1. WHfSi2O8 [#6]: CHGNet 0.3.0 (machine-learned potential) volume 10 A^3/atom
2. InSb [P4/nmm]: LDA volume 27 A^3/atom; vs experiment: InSb (F-43m): volume 34.12 Å³/atom (diffraction)
3. B2 GdAg: PET-OMat-S (machine-learned potential) volume 25 A^3/atom; vs experiment: volume 24.11 Å³/atom (diffraction)
4. ordered Si0.5Ge0.25Sn0.25 [#115], +0.8% uniaxial strain along [110]: GFN1-xTB (tight binding) volume 25 A^3/atom
5. Mo2Se3Te [P3m1]: PBE+D3(BJ) volume 21 A^3/atom
6. demicheleite-(Cl) (BiSCl), -4.5% uniaxial strain along [010]: PBE+D3(BJ) volume 25 A^3/atom; vs experiment: unstrained BiSCl (Pnma): volume 25.33 Å³/atom (diffraction)
7. PtNiSi2 [#31], +1.6% biaxial strain in the (100) plane: SevenNet-l3i5 (machine-learned potential) volume 14 A^3/atom
8. NaMgHBr2 [#47], at 2 GPa: CHGNet 0.3.0 (machine-learned potential) volume 21 A^3/atom
9. zinc-blende HgSe [F-43m]: PET-MAD-S 1.6 (machine-learned potential) volume 30 A^3/atom; vs experiment: volume 28.07 Å³/atom (diffraction)
10. MgCu2SnTe4 [I-4], -0.5% uniaxial strain along [001]: MACE-MPA-0+D3(BJ) (machine-learned potential) volume 29 A^3/atom
11. CoPd2Pt [#8]: PBE volume 14 A^3/atom
12. Fe6CoPt [#123], -2.4% uniaxial strain along [110]: PBE volume 12 A^3/atom